DFT results

We ran DFT-LDA on Ba2YTaO6 (space group Fm-3m) and found that its computed smallest direct gap is 3.274 eV. Experimentally, it has a band gap of 4.6 eV (powder, diffuse reflectance).
We ran GGA-PBE on rubidium lithium bismuth oxide (RbLi6BiO6) (space group R-3m) and found that its computed smallest direct gap is 1.501 eV.
We ran HSE06@PBE on Ga3AlP3As (space group Cm) and found that its computed smallest direct gap is 2.251 eV.
When sodium tin tungsten oxide (Na6SnWO8) (space group P2) is calculated with PBE0@PBE, the computed smallest direct gap is 5.227 eV.
When ZnTe (space group F-43m) (-0.8% biaxial strain in the (001) plane) is calculated with HSE, the computed smallest direct gap is 1.988 eV. Measurements on unstrained ZnTe (zincblende, F-43m) find a band gap of 2.3 eV.
We ran r2SCAN+rVV10 on GeBi2Se2Te2 (space group R-3m) (remark: doubtful: the gap is so narrow that the bands may be crossed or inverted) and found that its computed smallest direct gap is 0.025 eV.
When a two-dimensional structure of calcium diiodide is calculated with GGA-PBE, the computed smallest direct gap is 4.532 eV.
When PbGeO2 (space group Cmc21) is calculated with HSE06@PBE, the computed smallest direct gap is 2.632 eV.
When TiSiO4 (space group Cmmm) (on the lattice of HfSiO4) is calculated with GGA-PBEsol, the computed smallest direct gap is 0.988 eV.
We ran WC on cubic strontium titanium trioxide (space group Pm-3m) (biaxially strained by -1.5% in the (001) plane) and found that its computed smallest direct gap is 2.199 eV. When unstrained SrTiO3 (cubic perovskite, Pm-3m) is measured, the smallest direct gap is 3.75 eV (Γ-Γ).
We ran HSE06@PBE on lithium beryllium arsenide (LiBeAs) (space group P4/nmm) (biaxially strained by +0.75% in the (110) plane) and found that its computed smallest direct gap is 1.949 eV.
When SrAl2ZrO6 (space group P4/mmm) is calculated with HSE06@PBE, the computed smallest direct gap is 4.274 eV.
When yttrium gallium aluminum nitride (YGaAlN3) (space group Cm) (uniaxially strained by +3% along [100]) is calculated with GGA-PBEsol, the computed smallest direct gap is 2.407 eV.
When lithium metagallate (space group P4_12_12) (constrained to the LiInO2 lattice) is calculated with HSE, the computed smallest direct gap is 4.417 eV. When unstrained LiGaO2 (Pna21) is measured, the band gap is 5.2 eV.
When tin(IV) oxide (space group Pccn) is calculated with rSCAN, the computed smallest direct gap is 1.201 eV. When SnO2 (rutile, P42/mnm) is measured, the band gap is 3.8 eV (powder, UV-vis-NIR diffuse reflectance).
When bismuth indium gallium oxide (Bi2InGaO6) (space group P-6m2) (at 6 gigapascals) is calculated with DFT-LDA, the computed smallest direct gap is 1.901 eV.
We ran HSE06@PBE on K2Li2OI2 (space group I4/mmm) and found that its computed smallest direct gap is 4.323 eV.
We ran GGA-PBE on Ba2SiN2Cl2 (space group C2/m) (at 2 gigapascals) and found that its computed smallest direct gap is 3.107 eV.
When CdZnSeTe (space group R3m) (biaxially strained by +0.8% in the (0001) plane) is calculated with HSE06@PBE, the computed smallest direct gap is 1.366 eV.
When a two-dimensional structure of aluminium monoselenide (uniaxial Δa/a_0 = -0.75%, with a the shortest lattice vector) is calculated with GLLB-SC, the computed smallest direct gap is 4.149 eV.
We ran GGA-PBE on SnGeO4 (space group F-43m) (constrained to the TiGeO4 lattice) and found that its computed smallest direct gap is 2.814 eV.
When lead tin hafnium oxide (Pb2SnHfO6) (space group P4/mmm) is calculated with BLYP, the computed smallest direct gap is 2.704 eV.
We ran GLLB-SC on ZrGe3O8 (space group C2/m) (at 6 gigapascals) and found that its computed smallest direct gap is 4.607 eV.
When half-Heusler lithium zinc arsenide is calculated with HSE06@PBE, the computed smallest direct gap is 1.554 eV. In the lab, LiZnAs (F-43m) shows a band gap of 1.51 eV (300 K, optical absorption edge).